Q: What does rVV10 give for Ca6SO2F6 in P-31m?
A: The lowest zone-centre optic mode frequency (negative when imaginary) is 71.49 cm^-1.

Q: What does r2SCAN give for Cd4Na2KCsP4 in I4mm (at the lattice parameters of CsKNa2Mg4P4)?
A: The average nearest-neighbour interatomic distance is 2.884 angstrom and the ⟨d⟩ from the Cd site to its 4 NNs is 2.712 angstrom.

Task: estimate the HSE06 result for Pt2Mg in Fd-3m.
Answer: near-Fermi-level density of states (DOS, window half-width ≈ 0.2 eV) 0.426 states/eV per atom

Task: estimate the HSE06 result for Ga3In3NP4As in P1.
Answer: calculated band gap 1.1 eV

Task: estimate the BEEF-vdW result for alpha-cristobalite GeO2 in P41212 (remark: without LO-TO splitting).
Answer: highest phonon wavenumber at q = 0 (without LO–TO splitting) 873 cm^-1
When GeO2 (rutile-type, P42/mnm) is measured, the highest zone-centre phonon is 873 cm⁻¹ (300 K, micro-Raman spectroscopy).

Task: estimate the PBEsol result for LiTi in P4/nmm.
Answer: near-Fermi-level density of states (DOS, window half-width ≈ 0.2 eV) 0.897 states/eV per atom, average Fermi velocity 2.547 10⁵ m/s, modulus of rigidity (Hill average) 16.35 GPa, E_Hill 42.48 GPa, C11 101.3 GPa and C12 5.79 GPa

Q: What does WC give for In2Al4N3P3 in P3m1 (remark: doubtful: it includes the strain energy of another functional's geometry)?
A: The E_f is -0.5 eV atom⁻¹.

Q: What does PBEsol give for Ta2PbO6 in P-31m?
A: The bulk modulus is 104 GPa.

Task: estimate the MACE-MPA-0 (machine-learned potential) result for MgPb3S4 in P4/mmm.
Answer: average volume per atom 25 Å³ per atom

Q: What does BEEF-vdW give for ReMnSr2O6 in Fm-3m (remark: doubtful)?
A: The average volume per atom is 13 Å³ per atom.

Q: What does PBEsol give for Al4Ti3 in I4/mmm?
A: The average volume per atom is 16 Å³ per atom.

Task: estimate the PBEsol result for AgCuLa2Sr2O8 in Amm2.
Answer: average volume per atom 14 Å³ per atom

Q: What does r²SCAN-L give for Li2CaPbCl6 in R3 (+1.5% uniaxial strain along [0001])?
A: The calculated lowest direct bandgap is 4.532 eV.

Q: What does r²SCAN+SOC give for MgCdSc3Ag in I4/mmm (-1% biaxial strain in the (110) plane)?
A: The near-Fermi-level density of states (DOS, window half-width ≈ 0.4 eV) is 0.869 states/eV per atom.

Q: What does HSE06 give for corundum-type In2S3?
A: The calculated band gap is 1.5 eV.
When In2S3 (β, I41/amd) is measured, the band gap is 2.1 eV (indirect).

Task: estimate the WC result for MnZrSb in P4/nmm.
Answer: near-Fermi-level density of states (DOS, window half-width ≈ 0.2 eV) 0.637 states/eV per atom